Simulation summary

At the DFT-r2SCAN level, Mn₃Ir₂PdNi₆ (space group Pmm2, #25) shows a calculated bandgap energy of 0.0 eV.

According to DFT-PBEsol, Y₃Co₂Zn (space group P4/mmm, #123) has a lowest ω_opt(Γ) (< 0 if imaginary) of 62.96 1/cm.

At the MS1 level, Hf₂CrSi₂ (space group C2/m, #12) (FM ordering) shows a DOS near EF (about ±0.4 eV) of 0.531 states/eV per atom, a near-EF spin polarization of -3.24 % and a largest atomic spin magnetic moment of 1.735 μ_B.

At the MACE-MPA-0 (machine-learned potential) level, BaCuSbTe3 (space group P21/m) (remark: without LO-TO splitting) shows a highest optical phonon frequency at Γ of 151 1/cm.

At the DFT-r2SCAN level, HfTiGe (space group P-62m, #189) shows a lattice parameter a of 7.047 angstrom, a c-axis lattice parameter of 3.688 angstrom, a D_calc of 9.390 g/cm^3, an average nearest-neighbour interatomic distance of 2.674 angstrom, a minimum first-shell distance around Ti of 2.551 angstrom and a longest Ti–neighbour distance in the first coordination sphere of 2.691 angstrom.

According to DFT-PBEsol, strontium metatantalate (SrTa₂O₆) (space group C2/m, #12) has a cell volume per atom of 15 Å3/atom. In experiments on SrTa2O6 (Pnma), the volume is 13.12 Å³/atom (diffraction).

At the DFT-r2SCAN level, ZrPtAl (space group P-62m, #189) ([1-100] axis strained uniaxially by -3%) shows a cell volume per atom of 18 Å3/atom.

According to SevenNet-l3i5+D3(BJ) (machine-learned potential), C₁₄H₁₈Cu₂Cl₄N₂ (space group C2/m, #12) (remark: doubtful: it relaxed to a cell whose proportions differ from the given one's by over 8%) has a cell volume per atom of 10 Å3/atom.

According to PET-OMat-S (machine-learned potential), RbFeF₆ (space group R-3m, #166) has a cell volume per atom of 17 Å3/atom.

According to PET-OMat-S (machine-learned potential), In₇AlSb₈ (space group Amm2, #38) ([010] axis strained uniaxially by -3%) has a cell volume per atom of 35 Å3/atom.

According to DFT-r2SCAN, Be₃Zn₄S₅Se₂ (space group R3m, #160) ([1-100]–[0001] shear strain: +4.5%) has an average electron effective mass of 0.27 mₑ.

According to GAM, Ba2Cu2Cd2Te5 (space group C2/m) has a calculated lowest direct bandgap of 0.691 eV.

According to DFT-HSE06, Ag₂LaSbTe₃S (space group Pm, #6) (at the lattice parameters of Na₂LaSbTe₃S) (remark: doubtful) has an average electron effective mass of 0.30 mₑ.

At the vdW-DF3-opt2 level, bilayer nickelate La326 shows a cell volume per atom of 14 Å3/atom. As measured, it has a volume of 13.83 Å³/atom (298 K, diffraction).

According to DFT-r2SCAN, Ti3PtSi4 (space group Pm) has a lattice parameter a of 4.922 angstrom, a b of 3.712 angstrom, a c-axis lattice parameter of 6.460 angstrom, a D_calc of 6.347 g/cm^3, an average nearest-neighbour interatomic distance of 2.465 angstrom and a lattice parameter β (conventional cell) of 91.15 °.

According to rSCAN, SiGe₇ (space group P-4m2, #115) (external pressure of 6 GPa) has an average electron effective mass of 0.25 mₑ.

According to DFT-PBEsol, Hf₂TiPd₄Bi₄ (space group Pm, #6) has a cell volume per atom of 21 Å3/atom.

At the PET-MAD-S 1.6+D3(BJ) (machine-learned potential) level, AuC₂N₃ (space group Cmcm, #63) shows a lowest ω_opt(Γ) (< 0 if imaginary) of 13.99 1/cm.

At the DFT-HSE06 level, Sc₃Ir₂Mg₃ (space group P-62m, #189) shows a c33 of 153.8 GPa, a c44 of 41.76 GPa, a Hill-averaged Poisson ratio of 0.335, a longitudinal sound velocity vl (polycrystalline) of 4.704 km/s, a shear sound speed (polycrystalline) of 2.345 km/s and an elastic Debye temperature θD of 289.7 K.

According to vdW-DF2, Hf₃Nb₃Pt₂ (space group Pmm2, #25) ([010] axis strained uniaxially by -4.5%) has a cell volume per atom of 19 Å3/atom.

At the r²SCAN+SOC level, ZrAu₄ (space group I4/m, #87) ((001) in-plane biaxial strain of +2%, no out-of-plane cell relaxation) shows a calculated bandgap energy of 0.0 eV.

According to DFT-r2SCAN, Y3Sc2Al2N7 (space group I4/mmm) has a cell volume per atom of 12 Å3/atom.

At the MACE-MPA-0 (machine-learned potential) level, CrPt₄Au₃ (space group I4/mmm, #139) shows an E_form of 0.0 eV per atom.

At the DFT-PBEsol level, Ni₃Sb₂ (space group Ibam, #72) shows a DOS near EF (about ±0.2 eV) of 0.498 states/eV per atom, a G_VRH of 30.59 GPa, a Young's modulus (Voigt–Reuss–Hill average) of 85.16 GPa, a Hill-averaged Poisson ratio of 0.392, a longitudinal sound velocity vl (polycrystalline) of 4.355 km/s and a shear sound speed (polycrystalline) of 1.838 km/s.